Simulation summary

We ran r2SCAN meta-GGA on D03 triiron aluminide and found that its formation energy from the elements is -0.14 eV atom⁻¹. In the lab, Fe3Al (Fm-3m) shows a formation enthalpy of -78 kJ/mol (assessed experimental data). We ran r2SCAN meta-GGA on GeSi7(100) (space group P-43m, no. 215) (remark: may be polar) and found that its surface energy σ is 1.45 J/m². When Zr5TiN6 (space group C2/m) is calculated with r2SCAN meta-GGA, the G is 156 GPa and the modulus of elasticity is 391 GPa. We ran r2SCAN meta-GGA on Eu2IrGa3 intermetallic (space group P6_3/mmc, no. 194) and found that its compression modulus is 79 GPa. When GeV4S8 (space group F-43m, no. 216) is calculated with r2SCAN meta-GGA (remark: the magnetic order is undecided), the magnetization M is 0.00 Bohr magnetons per atom. We ran the RPA on the bulk modulus (on r²SCAN's orbitals) on radium bismuth oxide (Ra5Bi2O2) (space group P4/mmm, no. 123) and found that its bulk modulus K calculated within the RPA is 36.8 GPa. We ran r2SCAN meta-GGA on a (101) slab of bismuth cobalt iron oxide (Bi2CoFeO6) (space group P4mm, no. 99) and found that its surface energy σ is 0.88 J/m². We ran r2SCAN meta-GGA on a (001) slab of CaZr2Ir2 intermetallic (space group I4/mmm, no. 139) and found that its work function is 2.99 eV. When holmium palladium oxide (Ho2PdO4) (space group Cmce, no. 64) is calculated with r²SCAN+rVV10, the theoretical density is 9.25 g/cm³ and the energy above the lowest-energy combination of other phases is 8 meV/atom. When Ca3LaSb3 (space group P213) is calculated with r²SCAN+rVV10, the compression modulus is 46 GPa. When sodium orthotellurate (space group P2_1/c, no. 14) is calculated with diffusion Monte Carlo on cohesion (with LDA's fixed nodes), the DMC cohesive energy is 3.52 eV atom⁻¹. When Cr23C6-type Co23B6 is calculated with r2SCAN meta-GGA, the compression modulus is 232 GPa. We ran r2SCAN meta-GGA on beta-dicalcium silicate(001) and found that its surface energy σ is 0.98 J/m². We ran r2SCAN meta-GGA on rutile TaO2 (space group P42/mnm) and found that its volume per atom is 11.7 Å³ per atom. As measured, TaO2 (I41/a) has a volume of 11.31 Å³/atom (diffraction). We ran HSE06 hybrid DFT on alpha-gallium oxide (space group R-3c, no. 167) and found that its calculated VBM–CBM gap is 4.64 eV. Experiment gives Ga2O3 (R-3c) a band gap of 5.1 eV (α, corundum). We ran the RPA on the bulk modulus (on r²SCAN's orbitals) on strontium titanium niobium oxide (SrTi2Nb2O6) (space group P4/mmm, no. 123) and found that its bulk modulus K calculated within the RPA is 189 GPa.